Computed values

Calculations on Tl₂ScInO₆ in R3 with DFT-r2SCAN yield a volume of 13.2 Å³ per atom. Calculations on V₂GaC in R3m with DFT-r2SCAN yield a volume of 11.8 Å³ per atom. Calculations on Rb₂LaMg₃F₁₂ in R3̄m with DFT-r2SCAN yield a volume of 14.7 Å³ per atom. Calculations on Pb₄AsPCl₂ in P2/m with r2SCAN+rVV10 yield a volume of 28.2 Å³ per atom. Calculations on Ba₃Zn₂Ga₉ in Immm with DFT-r2SCAN yield a volume of 22.7 Å³ per atom. With r2SCAN+rVV10, we obtain for La₂SiTe in P4/mmm a volume of 32.0 Å³ per atom. Calculations on Y₂Pt₃AuGa₄ in P4̄m2 with DFT-r2SCAN yield a volume of 18.7 Å³ per atom. With r2SCAN+rVV10, we obtain for PbHSe in P21/c a volume of 27.1 Å³ per atom. Calculations on IrPd₁₂Pt₃ in P4/mmm with DFT-r2SCAN yield a volume of 14.9 Å³ per atom. Calculations on AgAu₆Ge in P4/mmm with DFT-r2SCAN yield a volume of 17.6 Å³ per atom. Calculations on TaIr₂Pd in P4/mmm with DFT-r2SCAN yield a volume of 14.9 Å³ per atom. Calculations on GdFe₂Si₂ in I4/mmm with DFT-r2SCAN yield a volume of 15.8 Å³ per atom. With DFT-r2SCAN, we obtain for Zr₂TiNi₂Pd₂As₄ in Pm a volume of 16.7 Å³ per atom. With DFT-r2SCAN, we obtain for YZrIn₆ in P4/mmm a volume of 23.4 Å³ per atom. With DFT-r2SCAN, we obtain for YTi₂TaO₈ in C2/m a volume of 11.9 Å³ per atom. With r2SCAN+U, we obtain for NiGa(BO₃)₂ in P1̄ a volume of 8.5 Å³ per atom. With DFT-r2SCAN, we obtain for LaPtGa₃ in I4̄m2 a volume of 19.6 Å³ per atom. With r2SCAN+rVV10, we obtain for Tl₃Pb₂NbS₆ in C2/m a volume of 25.3 Å³ per atom. Measurements on NaCl·2H2O (P21/c) find a volume of 11.85 Å³/atom (diffraction). Calculations on NaCl·2H2O in P21/c with r2SCAN+rVV10 yield a volume of 11.4 Å³ per atom. With DFT-r2SCAN, we obtain for ordered TiPdIn₀.₅Al₀.₅ in P6̄m2 a volume of 16.4 Å³ per atom. With DFT-r2SCAN, we obtain for Pd₅ZnAl₄ in P4/mmm a volume of 14.2 Å³ per atom. With r2SCAN+U, we obtain for LuCo(CO3)2 in R-3 a volume of 10.7 Å³ per atom. With DFT-r2SCAN, we obtain for Ta₃Pd in Cmmm a volume of 17.1 Å³ per atom. With DFT-r2SCAN, we obtain for SrLaAuSi₃ in Fmmm a volume of 22.9 Å³ per atom. Calculations on Mn2FeNi in P4mm with DFT-r2SCAN yield a volume of 12.7 Å³ per atom. Calculations on Zr₂IrPt in Pmc2₁ with DFT-r2SCAN yield a volume of 18.8 Å³ per atom. With r2SCAN+rVV10, we obtain for C₁₂H₈CuN₄S₂ in C2/c a volume of 11.5 Å³ per atom. With DFT-r2SCAN, we obtain for Ag₇IrF₁₂ in P1̄ a volume of 14.0 Å³ per atom. With r2SCAN+rVV10, we obtain for C₁₀H₁₄MnO₉ in P1̄ a volume of 8.6 Å³ per atom. With DFT-r2SCAN, we obtain for In₆Ga₅ in C2/m a volume of 23.2 Å³ per atom. With DFT-r2SCAN, we obtain for Pd2Cu2AgAu2 in C2/m a volume of 15.0 Å³ per atom. Calculations on TaNb₂Ru₅B₂ in P4/mbm with DFT-r2SCAN yield a volume of 13.3 Å³ per atom.